Computed values

MgCdZn2Te4 (P-42m) by PET-OMAD-S (machine-learned potential) => V/N 30.8 Å3/atom
SrPdAs (Cmcm) by PET-OMAD-S (machine-learned potential) => V/N 23.1 Å3/atom
Au2Ag3 (C2/m) by r2SCAN => V/N 17.4 Å3/atom
Fe6Ga3Al2V (Immm) by MACE-MPA-0 (machine-learned potential) => V/N 12.1 Å3/atom
ZrSn2S2Se4 (P-3m1) by LDA => V/N 23.3 Å3/atom
NbZrW (Imma) by r2SCAN+SOC => V/N 19.3 Å3/atom
AgCu2Al (I4/mmm) by MACE-MPA-0 (machine-learned potential) => V/N 14.0 Å3/atom
Cu2AgSbTe4 (C2/m) by PBEsol => V/N 24.5 Å3/atom
CaBi2S4 (R-3m) by PBEsol+D3 => V/N 24.2 Å3/atom
BeZnPb2P2As2 (P1) by PET-MAD-S 1.6 (machine-learned potential) => V/N 23.7 Å3/atom
ScInAl2N4 (P-4m2), at 5 gigapascals by r2SCAN+rVV10 => V/N 12.2 Å3/atom
YRuSi (P-6m2) by vdW-DF2 => V/N 21.0 Å3/atom
GeTeH2 (Cm) by r2SCAN+rVV10 => V/N 24.5 Å3/atom
NaBO2 (I-42d) by PBEsol => V/N 8.5 Å3/atom; vs observed: NaBO2 (R-3c): volume 11.08 Å³/atom (diffraction)
MgCd4Te5 (R3m) by PET-MAD-S 1.6 (machine-learned potential) => V/N 34.9 Å3/atom
SrCa5S6 (C2/m) by r2SCAN => V/N 23.9 Å3/atom
Mg2NiO3 (Immm), -1% [100] uniaxial strain by HSE06 => V/N 9.1 Å3/atom
Mo2CSi (Pmm2) by r2SCAN => V/N 12.8 Å3/atom
CdHg2S3 (Cmc21) by r2SCAN => V/N 25.8 Å3/atom
Hf2CoCu (Fm-3m) by HSE06 => V/N 16.1 Å3/atom
Zn4BiTeSBr (I-4m2) by rev-vdW-DF2 (remark: doubtful: it relaxed to a cell whose proportions differ from the given one's by over 8%) => V/N 23.1 Å3/atom
chalcopyrite AgAlSe2, at 1 gigapascals by MACE-MPA-0 (machine-learned potential) => V/N 24.9 Å3/atom; vs observed: AgAlSe2 (I-42d) at ambient pressure: volume 23.83 Å³/atom (diffraction)
Ga2AlAs3 (P3m1) by GFN1-xTB (tight binding) => V/N 23.2 Å3/atom
Li3Au4Zn (P4/mmm) by r2SCAN => V/N 15.0 Å3/atom